revPBE gives B2 AuZn (remark: doubtful) a ⟨vF⟩ of 15.18 10⁵ m/s. PBE+U gives Na2VFeO4 (C2) a maximum atom-resolved spin moment of 4.300 μ_B. PET-OMAD-S (machine-learned potential) predicts that Zr4AlN3 (P63/mmc) (at 5 GPa) has a V/N of 14 Å³ per atom. rev-vdW-DF2 gives HfSnTe₄ (P3m1) a V/N of 32 Å³ per atom. r²SCAN predicts that Fe₃SnGe (R3m) ((0001) biaxial strain, ε = -2.25%) has a net spin moment of 1.4 μ_B/atom. GGA-PBEsol predicts that Ca₂TiSnO₆ (P4/mmm) (remark: doubtful) has a directional harmonic mean hole mass ⟨1/mh*⟩⁻¹ of 1.143 m_e. PET-OMat-S (machine-learned potential) predicts that Na₁₂Au₂CuAgO₈ (Amm2) ((001)-plane biaxial strain: -3%, cell clamped out of plane) has an E_strained − E_unstrained of 11.09 meV/atom and a ⟨σ∥⟩ (tension positive) of -3.476 GPa. SevenNet-l3i5 (machine-learned potential) predicts that CrPAs (C2/m) (under +3% shear between [010] and [001]) has an E_strained − E_unstrained of 2.211 meV/atom and a stress in shear of 1.662 GPa. GGA-PBEsol predicts that PdCd3 (Pm-3m) has a lowest optical phonon frequency at Γ (imaginary shown as negative) of 97.23 cm-1. When CaGa2 (P63/mmc) is measured, a = 4.471, c = 7.392 Å (Guinier powder XRD). GGA-PBE predicts that CaGa2 (P63/mmc) has a cell length a of 4.520 Å, a length of lattice vector c of 7.379 Å, a theoretical density of 4.567 g/cc, an avg. NN distance rNN of 2.799 Å, a minimum distance from Ca to its nearest neighbors of 3.021 Å and a longest Ca–neighbour distance in the first coordination sphere of 3.690 Å. When CuIn5Se8 (P-42m) is measured, the band gap is 1.32 eV (film). PBE0 predicts that CuIn₅Se₈ (P-42m) has a computed band gap of 1.8 eV. SevenNet-l3i5 (machine-learned potential) gives RuNi₃Si₄ (Pm) a lowest optical phonon frequency at Γ (imaginary shown as negative) of 134.7 cm-1. GGA-PBEsol predicts that Na₄LiF₅ (R-3m) (uniaxial [0001] strain of +0.5%) has an E_strained − E_unstrained of 0.062 meV/atom and an applied uniaxial stress (σ > 0 for tension) of 0.402 GPa. PET-MAD-S 1.6 (machine-learned potential) predicts that Ge₂C₃ (R3m) has a ΔHf of 0.8 eV per atom. MACE-MPA-0 (machine-learned potential) gives TaTi3Si2Ge2 (Pmmm) (+1.5% uniaxial strain along [010]) an E_strained − E_unstrained of 1.476 meV/atom and an applied uniaxial stress (σ > 0 for tension) of 2.060 GPa. rev-vdW-DF2 gives Pb₃C₂Ge (P3m1) a DOS within ~0.4 eV of EF of 0.280 states/eV per atom. r²SCAN gives Al2AsSb (R3m) a computed direct band gap of 0.896 eV. GGA-PBEsol predicts that MgCdZn₄O₆ (Cm) has a ΔHf of -1.6 eV per atom. DFT-LDA gives CdSnGe₂O₄ (I4mm) (remark: without LO-TO splitting) an ω_max(Γ) of 529 cm-1. GGA-PBE predicts that CaNi₄Sb₁₂ (Im-3) has a maximum atom-resolved spin moment of 0.000 μ_B. PET-MAD-S 1.6+D3(BJ) (machine-learned potential) predicts that Al₃AsSb₂ (P3m1) ((11-20) biaxial strain, ε = -1.5%) has a V/N of 26 Å³ per atom. BLYP predicts that cubic SrHfO3 (Pm-3m) (at 3 GPa) (remark: doubtful) has a directional harmonic mean hole mass ⟨1/mh*⟩⁻¹ of 1.324 m_e. MACE-MPA-0 (machine-learned potential) gives GaB6P7 (R3m) a V/N of 13 Å³ per atom. r²SCAN gives SnSi₄Ge₅ (Cm) (uniaxial [001] strain of -1%) a cell length a of 13.23 Å, a b-axis lattice constant of 4.004 Å, a length of lattice vector c of 9.693 Å, a theoretical density of 4.400 g/cc, an avg. NN distance rNN of 2.408 Å and a minimum distance from Si to its nearest neighbors of 2.373 Å. Measurements on AgBr (Fm-3m) find an electronic permittivity of 4.62 (298 K) and a refractive index of 2.2 (mid-IR optics). GGA-PBEsol gives wurtzite AgBr (remark: doubtful) an orientationally averaged electronic relative permittivity εr,∞ of 4.876 and a n_avg (long-wavelength limit, mean over directions) of 2.208. vdW-DF-cx gives MgGeO₂ (P4/nmm) (remark: doubtful: it includes the strain energy of another functional's geometry) a ΔHf of -1.8 eV per atom. DFT-LDA gives SrSnO₃ (Pm-3m) (P = 20 GPa) (remark: without LO-TO splitting) an ω_max(Γ) of 876 cm-1. GGA-PBEsol predicts that Si5Ge3 (P-43m) (at 1.5 GPa) has a V/N of 21 Å³ per atom. r²SCAN gives lonsdaleite Si a lowest optical phonon frequency at Γ (imaginary shown as negative) of 111.0 cm-1. r²SCAN predicts that a sheet of In3GaSe3S (+2.4% biaxial strain in its plane) has an electron effective mass m* of 0.19 m_e. r²SCAN gives Hf2TaS5Se (Cm) (+3% biaxial strain in the (001) plane, other dimensions held) a DOS within ~0.2 eV of EF of 0.314 states/eV per atom. As measured, SnO (P4/nmm) has a Debye temperature of 229 K (for Sn, Mössbauer Debye temperature of Sn site, Mössbauer spectroscopy). rVV10 predicts that SnO (Pnma) has a Debye temperature (elastic) of 173.2 K.